Computed values

Compound & Symmetry & Case & Functional & Remark & Result & experiment \\
\hline
powellite (CaMoO4) & - & Al dopant on a Mo site (Al_{Mo}), 25% Al & HISS & doubtful & computed largest gap near EF 2.050 eV & undoped CaMoO4 (tetragonal scheelite, I41/a): band gap = 3.79 eV (powder, UV-vis diffuse reflectance) \\
VWRh4 & P2/m & - & SOGGA11 & - & N(E) within ~0.4 eV of EF 0.931 states/eV per atom & - \\
L12 AgPt3 & No. 221 & Li dopant on a Pt site (Li_{Pt}), 1 in 24 & HSE06 & doubtful & energy of substitution -1.1 eV & - \\
HfTa5W6(001) slab & No. 71 & 20.5 Å film & LDA & - & E_vac − EF 4.7 eV & - \\
rocksalt GaTe & - & N dopant on a Te site (N_{Te}), 1 in 16 & r²SCAN+D3(BJ)-ATM+SOC & doubtful: it includes the strain energy of another functional's geometry & energy of substitution 1.6 eV & - \\
LiAgAl2Se4 & I-4 & Cd substituting for Ag, 1 in 4 & r²SCAN & - & lattice parameter along the a axis 6.010 Å; c 10.80 Å; mean dopant-site bond length (CN = 4) 2.753 Å; per-atom volume change ΔV/V0 1.984 % & - \\
Au8Ga2Sb(110) slab & No. 12 & 11.2 Å film & PBEsol & doubtful: the cells may differ in a second way, such as a distortion that only some of them made, so their differences needn't come from the stated change & surface formation energy 0.7 J/m2 & - \\
fluorite-type CoSi2 & Fm-3m & Ir substituting for Co, 1 in 8 & PBEsol & - & N(E) within ~0.4 eV of EF 0.356 states/eV per atom & - \\
BiCaRh(100) slab & No. 62 & 7.3 Å film & r²SCAN & - & E_vac − EF 3.9 eV & - \\
FeNiPt & - & slab model of the (100) surface, about 8 Å thick (on the ordered crystal's own axes), with Mn for the outermost Fe & r²SCAN & - & total magnetic moment per atom 1.5 μ_B/atom & - \\
B3Mo & No. 166 & Ga dopant on a B site (Ga_{B}), 1 in 24 & LAK & - & N(E) within ~0.4 eV of EF 0.127 states/eV per atom & - \\
Mg2O7Zn5 & No. 12 & Al dopant on a Zn site (Al_{Zn}) (site 1 of 3), 1 in 15 & HSE06 & doubtful: it includes the strain energy of another functional's geometry & energy of substitution -1.7 eV & - \\
At6LaLi3 & No. 5 & neutral Li vacancy (V_{Li}) (site 3 of 3), 30-atom cell & r²SCAN & - & average outward displacement of the defect's nearest neighbors 0.076 Å; largest displacement of a host atom 0.130 Å & - \\
ordered Ti4Sn0.5Ge0.5N2O & No. 44 & - & HSE06 & - & heat of formation -1.7 eV/atom & - \\
Cs2S4Zn3 & No. 72 & - & HSE06 & - & computed largest gap near EF 3.990 eV; computed HOMO-LUMO energy gap ΔEHL 3.990 eV & - \\
CHf2Tl MAX phase(10-10) slab & - & 8.6 Å film & HSE06 & - & computed bandgap 0.0 eV & - \\
CN3Nb3Ti & No. 160 & - & PBEsol & - & N(E) within ~0.2 eV of EF 0.391 states/eV per atom; GH 173.2 GPa; Hill-averaged Young's modulus 437.6 GPa; elastic tensor component C11 524.9 GPa; elastic tensor component C12 171.4 GPa; elastic tensor component C13 221.1 GPa & - \\
BaSi2Zn2 & No. 139 & - & LDA & doubtful: it includes the strain energy of another functional's geometry & heat of formation -0.4 eV/atom & - \\
C2OTi3(010) slab & No. 12 & 13.6 Å film & r²SCAN & - & surface formation energy 2.6 J/m2 & - \\
As2In5N2Sb(010) slab & No. 8 & 4.0 Å film & HSE06 & doubtful: it includes the strain energy of another functional's geometry & surface formation energy 0.3 J/m2 & - \\
La2P3Rh4Sc & No. 115 & neutral La self-interstitial (La_{i}), 30-atom cell, from the pure elements & PET-OMat-S (machine-learned potential) & - & formation enthalpy 4.3 eV & - \\
Cu2InSn & No. 59 & - & r²SCAN+D3(BJ) & - & heat of formation 0.0 eV/atom & - \\
Mo3Ta5 & No. 25 & neutral Mo vacancy (V_{Mo}) (next to 4 Mo and 4 Ta), 32-atom cell, Mo-rich & r²SCAN & - & formation enthalpy 3.8 eV & - \\
PdSc2Si2(100) slab & No. 127 & 12.6 Å film & PBEsol & - & N(E) within ~0.2 eV of EF 0.641 states/eV per atom & - \\
Nb3Ru5Ti2(100) slab & No. 12 & 19.4 Å film & HSEsol & - & N(E) within ~0.2 eV of EF 0.479 states/eV per atom & - \\
Z phase (CrNNb) & - & (110)-oriented surface, 8.5 Å film & HSE06 & doubtful: it includes the strain energy of another functional's geometry & surface formation energy 2.3 J/m2 & - \\
ordered BeCd0.5Hg0.5Te2 & No. 82 & - & DSH & - & computed largest gap near EF 2.232 eV; computed HOMO-LUMO energy gap ΔEHL 2.232 eV & - \\
AlMn2Si(100) slab & No. 139 & 3.7 Å film & r²SCAN & - & computed bandgap 0.0 eV & - \\
K2NiF4-type O4Sr2V & - & - & PBEsol & - & heat of formation -2.9 eV/atom & - \\
Au2F8Sn & No. 2 & ultrathin sheet, 2 layers & r²SCAN+D3(BJ) & - & E_vac − E_CBM 7.3 eV & - \\
Ba2Se4Ti(100) slab & No. 139 & 12.3 Å film & r²SCAN & - & surface formation energy 0.4 J/m2 & - \\
B4YZr(11-20) slab & No. 191 & 9.6 Å film & r²SCAN & - & computed bandgap 0.0 eV & - \\